1. γ-CuTi-type TiAg: optB88-vdW volume 17.2 Å³ per atom; vs measured: TiAg (P4/mmm): volume = 17.17 Å³/atom (diffraction)
2. CaCdOS (P63mc), on the lattice of CaCdOSe: PBEsol lowest optical phonon at the zone centre (negative if imaginary) 45.38 cm⁻¹, mean electronic relative permittivity 5.129, long-wavelength refractive index (mean over directions) 2.265, birefringence (extraordinary less ordinary index) -0.090
3. CsKAuAs (Ama2): PET-MAD-S 1.6 (machine-learned potential) formation energy -0.60 eV per atom
4. La4Ga2Al4SnGe (Imm2, no. 44): r2SCAN volume 25.0 Å³ per atom
5. silver arsenide (Pm-3m, no. 221): WC formation energy 0.43 eV per atom
6. Y2ZnIn (P4/mmm, no. 123): HSE06 density of states within about 0.2 eV of the Fermi level 0.513 states/eV per atom, mean Fermi velocity 4.745 10⁵ m/s, shear modulus (Hill average) 39.51 GPa, Young's modulus (Hill average) 97.87 GPa, elastic constant C11 91.50 GPa, elastic constant C12 46.00 GPa
7. Sr3Bi2Se6 (R-3m), -1% uniaxial strain along [1-100]: r2SCAN+D3(BJ)-ATM calculated band gap 1.04 eV
8. MgV2Ga4 (I4/mmm, no. 139): HSE06 formation energy -0.24 eV per atom
9. ordered Pd3Te0.5Se1.5 (R3, no. 146): PET-OMat-S (machine-learned potential) bulk modulus 86 GPa
10. MgBe2SeS2 (Cc, no. 9): PBEsol formation energy -1.07 eV per atom
11. Pb2Sn2HgS5 (Cm, no. 8), +0.75% biaxial strain in the (010) plane: r2SCAN+rVV10 volume 25.4 Å³ per atom
12. titanium dioxide-II, -1.5% biaxial strain in the (001) plane: PBEsol calculated smallest direct gap 2.632 eV; vs measured: unstrained TiO2 (anatase, I41/amd): smallest direct gap = 3.98 eV (experiment quoted from earlier work)
13. Sc3RuGa3Ge2 (P-62m, no. 189): SevenNet-0 (machine-learned potential) lowest optical phonon at the zone centre (negative if imaginary) 78.91 cm⁻¹
14. Sc2SiGeO7 (Cm, no. 8), -0.75% biaxial strain in the (001) plane: r2SCAN volume 11.9 Å³ per atom
15. Ba4AsBr2Cl3 (Imm2, no. 44): r2SCAN electron effective mass 0.52 electron masses
16. LuTaS4 (C2/c), +0.5% uniaxial strain along [001]: HSE06 calculated band gap 1.17 eV